DFT results

Calculations on the neutral point defect Va_In (site 1 of 3) in In3GaAl2P6 (P3m1) (36-atom cell, from the pure elements) with GGA-PBE (remark: doubtful: it includes the strain energy of another functional's geometry) yield a formation energy of 3.24 eV.
With DFT-LDA, we obtain for a sheet of PbSnO2 (P4mm) (2 layers) (remark: doubtful) a valence band maximum below the vacuum level of 5.45 eV.
With GGA-PBEsol, we obtain for a (11-20) thin film of ordered Cd0.5Hg0.5S (about 8 Å thick, with Se for the outermost S) an E_vac − E_CBM of 4.41 eV.
Calculations on HfSSe (P21/m) with PBE+D3(BJ) yield a harmonic mean of the directional hole effective masses of 0.368 m_0.
Calculations on the (11-20) rubidium hexafluorostannate surface (P-3m1) (9.3 Å film) with PW91 yield an E_surf of 0.34 J m⁻².
With GGA-PBE, we obtain for Cd4S3Se (Amm2) a formation energy of -0.65 eV per atom.
With r²SCAN, we obtain for TiTaVN3 (C2) an atomic volume of 9.7 Å³ per atom.
With GGA-PBE, we obtain for a sheet of TiS2 a length of lattice vector a of 3.341 angstrom, a mean NN distance of 2.449 angstrom, a geometric thickness (center to center of the outermost atoms) of 3.017 angstrom and a mean separation ⟨d⟩ between sulfur and its 3 closest neighbors of 2.449 angstrom.
With GGA-PBEsol, we obtain for the point defect As_C in BaNCSCl (P21/m) (25% As) a length of lattice vector a of 5.987 angstrom, a b lattice parameter of 4.613 angstrom, a lattice parameter c of 8.592 angstrom, a mean shortest interatomic distance from the doping site of 1.697 angstrom and a relative change in volume per atom of 2.828 %.
With HSE, we obtain for the (11-20) surface of In3P2Sb (P3m1) (8.7 Å film) a valence band maximum below the vacuum level of 5.32 eV.
With DFT-LDA, we obtain for the (110) niobium arsenide surface (I41md) (4.9 Å film) (remark: doubtful: it includes the strain energy of another functional's geometry) an E_surf of 1.95 J m⁻².
With revPBE, we obtain for C substituting for N (next to 3 Mg and 2 Sn) in MgSnN2 (P-6m2) (1 in 16) (remark: doubtful) a mean density of states in a window of roughly ±0.4 eV centred on EF of 0.178 states/eV per atom.
Calculations on W2MoSi3Ge3 (C2) with PET-MAD-S 1.6 (machine-learned potential) yield a Hill-averaged shear modulus GH of 135.0 GPa, an E_VRH of 323.5 GPa, a frequency of the highest optical mode at Γ in the computed cell of 365.8 cm-1 and a mixing energy relative to W2MoSi6 and W2MoGe6 in the C222 structure of 31.48 meV per atom.
With DFT-LDA, we obtain for a two-dimensional crystal of WSTe (R3m) (1 layer) (remark: doubtful) a valence band maximum below the vacuum level of 4.40 eV.
With PET-OMat-S (machine-learned potential), we obtain for the neutral point defect Si_Ge (site 1 of 6) in ordered Si0.5Ge0.5 (Cm) (36-atom cell, Si-rich) a formation energy of 0.23 eV.
Calculations on Fe2AlB2 MAB phase with GGA-PBE yield a length of lattice vector a of 2.915 angstrom, a b lattice parameter of 11.02 angstrom and a lattice parameter c of 2.853 angstrom. Experimentally, it has a = 2.926, b = 11.028, c = 2.866 Å (powder X-ray diffraction, on the paper's own axes).
With DFT-LDA, we obtain for the (10-10) Mg6S3Te2Se surface (P31m) (12.8 Å film) (remark: doubtful: it includes the strain energy of another functional's geometry) an E_surf of 0.44 J m⁻².
With GGA-PBEsol, we obtain for the (100) Ga4AlPAs4 surface (I-4m2) (4.0 Å film) a valence band maximum below the vacuum level of 5.35 eV.
With r²SCAN, we obtain for the neutral point defect Va_In (site 2 of 4) in In4Ga3P6As (Cm) (28-atom cell, from the pure elements) a formation energy of 4.63 eV.
Calculations on GaAlAs2 (Pmn21) with GGA-PBEsol yield a calculated energy band gap of 1.13 eV.
With PET-OMat-S (machine-learned potential), we obtain for Hf2TaNbWC5 (Cm) an aggregate shear-wave velocity VS of 3.733 km s⁻¹ and a Debye temperature (elastic) of 545.3 K.
Calculations on Ga5AlN6 (P31m) with HSE06@PBE yield a calculated maximum bandgap in the neighbourhood of the Fermi energy of 3.605 eV and a calculated energy gap between occupied and unoccupied states of 3.605 eV.
With GGA-PBEsol, we obtain for a neutral Zr-on-Ta antisite in ZrTaC2 (R-3m) (28-atom cell, from the pure elements) a formation energy of -0.33 eV.
With PBE+D3(BJ), we obtain for the (11-20) surface of AgBiAsI (R3m) (10.4 Å film) (remark: doubtful: the cells may differ in a second way, such as a distortion that only some of them made, so their differences needn't come from the stated change) an E_vac − E_CBM of 4.33 eV.
Calculations on a sheet of vulcanite CuTe (Pmmn) (2 layers) with rev-vdW-DF2 yield a mean density of states in a window of roughly ±0.2 eV centred on EF of 0.366 states/eV per atom.
With GGA-PBE, we obtain for ZrRuSi (P-62m) a length of lattice vector a of 6.709 angstrom, a lattice parameter c of 3.702 angstrom, a D_calc of 7.608 g/cc, a mean NN distance of 2.587 angstrom and a mean separation ⟨d⟩ between ruthenium and its 12 closest neighbors of 2.823 angstrom. Experimentally, it has a = 6.684, c = 3.672 Å.
With GGA-PBE, we obtain for the neutral point defect Va_N (site 2 of 4) in YGaSc4N6 (P2/m) (24-atom cell, from the pure elements) a formation energy of 3.65 eV.
With DFT-LDA, we obtain for the (110) surface of TiTaC2 (P4/mmm) (4.4 Å film) a mean density of states in a window of roughly ±0.2 eV centred on EF of 0.381 states/eV per atom.
Calculations on the (001) surface of bcc Fe (Im-3m) (7.0 Å film) with GGA-PBEsol yield an E_surf of 3.00 J m⁻². Experimentally, Fe (α (bcc), Im-3m) has a mean surface energy of 2.2 J/m².
Calculations on N substituting for O in calcite-type InBO3 (R-3c) (4.17% N) with SCAN yield a total spin magnetic moment of the cell of 1 Bohr magnetons and a maximum atom-resolved spin moment of 0.613 Bohr magnetons.
With r²SCAN, we obtain for the neutral point defect Pd_Si in palladium silicide (Pnma) (24-atom cell, Pd-rich) a formation energy of 0.34 eV.
With PBEsol+D3(BJ), we obtain for a two-dimensional crystal of antimony sulfide (C2/m) (2 layers) a valence band maximum below the vacuum level of 5.87 eV.